First-principles data

Measurements on TaV2 (Fd-3m) find a volume of 15.29 Å³/atom (diffraction). PBEsol predicts that the Ta-V compound TaV2 (space group Cmmm, #65) has a cell volume per atom of 15 Å3/atom.

MACE-MPA-0 (machine-learned potential) gives In5Ga2ScN8 (space group P3m1) a cell volume per atom of 15 Å3/atom.

PET-OMat-S (machine-learned potential) predicts that Ca3Mg (space group Cmcm) (+0.75% uniaxial strain along [001]) has a cell volume per atom of 37 Å3/atom.

HSE06 predicts that Zr2TiCo2Si3 (space group Cmc21) (+1% biaxial strain in the (001) plane) has a cell volume per atom of 15 Å3/atom.

r2SCAN gives MgZnSSe (space group P2/m, #10) (pressure: 9 GPa) a cell volume per atom of 17 Å3/atom.

r2SCAN+D3(BJ) gives TiMoReS6 (space group Cm) (+1.2% uniaxial strain along [100]) a cell volume per atom of 18 Å3/atom.

r2SCAN predicts that Sr6TeS4Se (space group C2/m) (at 0.5 GPa) has a cell volume per atom of 30 Å3/atom.

PBEsol gives the lead bismuth sulfide Pb2Bi2S7 (space group Imma, #74) a cell volume per atom of 26 Å3/atom.

PBEsol gives Si2C3 (space group C2/m, #12) (+2% uniaxial deformation along [100]) a cell volume per atom of 10 Å3/atom.

In experiments on CuO (C2/c), the volume is 9.85 Å³/atom (diffraction). PBEsol gives CuO (space group P3m1) a cell volume per atom of 11 Å3/atom.

r2SCAN predicts that Ca3Ag3AsP2 (space group P-6, #174) has a cell volume per atom of 20 Å3/atom.

r2SCAN predicts that the silver bismuth gallium selenide Ag2BiGaSe4 (space group P1, #1) (P1 ordering) has a cell volume per atom of 23 Å3/atom.

r2SCAN predicts that ordered In4.5Ga0.5Pb (space group P4/mmm, #123) (+1% equibiaxial strain in (010)) has a cell volume per atom of 27 Å3/atom.

LDA predicts that AgTlVF6 (space group F-43m) has a cell volume per atom of 16 Å3/atom.

r2SCAN+D3(BJ) gives LiC2N3 (space group Cmcm, #63) a cell volume per atom of 11 Å3/atom.

Experimentally, MoIr3 (P63/mmc) has a volume of 14.29 Å³/atom (diffraction). HSE06 predicts that D019 MoIr3 has a cell volume per atom of 14 Å3/atom.

Measurements on Cu2HgSnSe4 (I-42m) find a volume of 24.25 Å³/atom (diffraction). PET-MAD-S 1.6 (machine-learned potential) predicts that kesterite Cu2HgSnSe4 has a cell volume per atom of 25 Å3/atom.

r2SCAN predicts that MnAu2 (space group C2/m) has a cell volume per atom of 17 Å3/atom.

PET-OMat-S+D3(BJ) (machine-learned potential) gives ordered Mg0.125Zn0.875S (space group I-42m, #121) a cell volume per atom of 20 Å3/atom.

SevenNet-l3i5+D3(BJ) (machine-learned potential) gives LaYO3 (space group R-3) (R-3 order with 56% unlike pairs) a cell volume per atom of 16 Å3/atom.

LDA gives the iron gallium germanide Fe5GaGe2 (space group I4/mmm, #139) a cell volume per atom of 11 Å3/atom.

As measured, ZrNi2Si2 (I4/mmm) has a volume of 13.61 Å³/atom (diffraction). MS1 predicts that the zirconium nickel silicide ZrNi2Si2 (space group I4/mmm, #139) has a cell volume per atom of 13 Å3/atom.

PBEsol predicts that the beryllium arsenide BeAs2 (space group C2/c, #15) (+0.8% equibiaxial strain in (001)) has a cell volume per atom of 19 Å3/atom.

PBEsol gives the Ni-Al-Sn compound Ni6Al5Sn (space group Cmmm, #65) a cell volume per atom of 12 Å3/atom.